- beta-lutetium disilicate, (001)-plane biaxial strain: +2%: optB88-vdW volume 12.9 Å³ per atom [expt.: unstrained Lu2Si2O7 (C2/m): volume 12.51 Å³/atom (293 K, diffraction)]
- bcc elemental tantalum: TPSS density of states within about 0.2 eV of the Fermi level 1.351 states/eV per atom, mean Fermi velocity 5.886 10⁵ m/s
- ordered Zr₀.₂₅Ti₀.₇₅Si (space group Pmmm, orthorhombic): DFT-PBE density of states within about 0.2 eV of the Fermi level 0.552 states/eV per atom
- InB₃N₃P (space group Pmm2, orthorhombic): MACE-MPA-0+D3(BJ) (machine-learned potential) lowest optical phonon at the zone centre (negative if imaginary) -140.6 cm⁻¹
- diantimony tritelluride, ultrathin sheet: PET-MAD-S 1.6 (machine-learned potential) mean in-plane Young's modulus of the sheet 44.46 N/m
- SnZnCTe (space group I2₁2₁2₁, orthorhombic), (001)-plane biaxial strain: +2%: PET-OMat-S (machine-learned potential) volume 22.9 Å³ per atom
- Ge₂SiC (space group P-6m2, hexagonal), pressurized to 0.5 GPa: HSEsol computed band gap 0.00 eV
- SnZnSSe, sheet: HSEsol computed smallest direct gap 1.129 eV
- PbZnS₂ (space group Pmmn, orthorhombic): vdW-DF-cx computed band gap 0.34 eV
- H₄MnO₂Br₂ (space group C2/m, monoclinic), [010] axis strained uniaxially by +2%: r²SCAN+rVV10 (remark: not the ground state; doubtful) hole mass (harmonic mean over directions) 1.609 m_e
- ordered W₀.₂₅Mo₀.₇₅Te₂ (space group Pmm2, orthorhombic), (010)-plane biaxial strain: -1.6%: r²SCAN+rVV10 computed band gap 0.79 eV
- GaScLuN₃ (space group I4mm, tetragonal): DFT-PBEsol density 8.043 g/cm³, mean distance to the nearest neighbour 2.145 Å, lattice constant a 3.205 Å, lattice constant c 13.33 Å, mean distance from the Lu site to its 6 nearest neighbours 2.273 Å
- bcc elemental iron (space group Im-3m, cubic): DFT-r2SCAN density of states within about 0.2 eV of the Fermi level 0.719 states/eV per atom, mean Fermi velocity 4.362 10⁵ m/s, spin polarisation near the Fermi level -45.22 %, largest spin moment on one atom 2.661 μB [expt.: ordered moment 2.175 μB (α, for Fe, 300 K, spin moment)]
- Sn₂MoS₆ (space group C2/m, monoclinic), [100] axis strained uniaxially by +1%: rev-vdW-DF2 longest distance from Sn to its first shell of neighbours 2.643 Å, mean transverse strain -0.340 %
- ReMo3Te8 (space group Imm2): rev-vdW-DF2 energy of formation -0.15 eV per atom
- NiCoSi₄ (space group R-3m, rhombohedral), (10-10)-plane biaxial strain: +0.5%: GFN1-xTB (tight binding) volume 14.2 Å³ per atom
- Pb2ZrTiO6 (space group P4/mmm), at 7.5 GPa: DFT-HSE06 computed band gap 3.32 eV
- ZnMn₃ (space group I4/mmm, tetragonal): revPBE density of states within about 0.2 eV of the Fermi level 0.948 states/eV per atom, mean Fermi velocity 2.986 10⁵ m/s, spin polarisation near the Fermi level -51.58 %, largest spin moment on one atom 3.288 μB
- SnZrSr₂O₆ (space group C2/m, monoclinic), (001)-plane biaxial strain: +1.5%: SevenNet-0 (machine-learned potential) volume 14.3 Å³ per atom
- Pd₃Ti₃GeSi₂ (space group P-62m, hexagonal), (0001)-plane biaxial strain: -3.6%: DFT-r2SCAN lattice constant a 6.217 Å, lattice constant c 3.919 Å, density 7.489 g/cm³, mean distance to the nearest neighbour 2.460 Å, shortest distance from Ti to its first shell of neighbours 2.641 Å, longest distance from Ti to its first shell of neighbours 3.212 Å
- Sn₂ScKO₆ (space group Amm2, orthorhombic): DFT-PBE hole mass (harmonic mean over directions) 1.652 m_e
- CoZnPt₂O₄ (space group P2/m, monoclinic): DFT-PBEsol energy of formation -0.88 eV per atom
- Pb3Si2C3 (space group Amm2): DFT-PBE energy of formation 1.04 eV per atom
- titanium(III) bromide, ultrathin sheet, uniaxially strained by -0.75% along a shortest lattice vector: PET-OMat-S (machine-learned potential) energy relative to the unstrained cell 0.127 meV/atom, uniaxial stress, positive in tension -0.125 N/m
- Nb3WO8 (space group Cmmm): DFT-PBEsol volume 11.5 Å³ per atom
- HfSSe (space group P-3m1, trigonal): rev-vdW-DF2 elastic constant C33 40.17 GPa, elastic constant C44 11.73 GPa, Poisson's ratio (Hill average) 0.212
- AlGa₃In₄N₈ (space group P-4, tetragonal), (001)-plane biaxial strain: +2%: GFN1-xTB (tight binding) energy relative to the unstrained cell 4.092 meV/atom, mean in-plane stress, positive in tension 2.199 GPa
- ScTeCl, ultrathin sheet: HSEsol (remark: doubtful) ionization potential 4.92 eV
- Sn₃ScGe₄ (space group Pm-3m, cubic): DFT-PBE shear modulus (Hill average) 11.75 GPa, Young's modulus (Hill average) 33.07 GPa, elastic constant C11 110.4 GPa, elastic constant C12 34.06 GPa, elastic constant C44 3.81 GPa
- boron nitride, ultrathin sheet: DFT (LDA) mean in-plane Young's modulus of the sheet 282.2 N/m
- Ge₉C (space group R3m, rhombohedral): DFT-PBEsol density of states within about 0.2 eV of the Fermi level 0.080 states/eV per atom
- AlIn₂P₂As (space group Cm, monoclinic), [010] axis strained uniaxially by -1%: DFT-PBEsol longest distance from Al to its first shell of neighbours 2.452 Å, mean transverse strain 0.277 %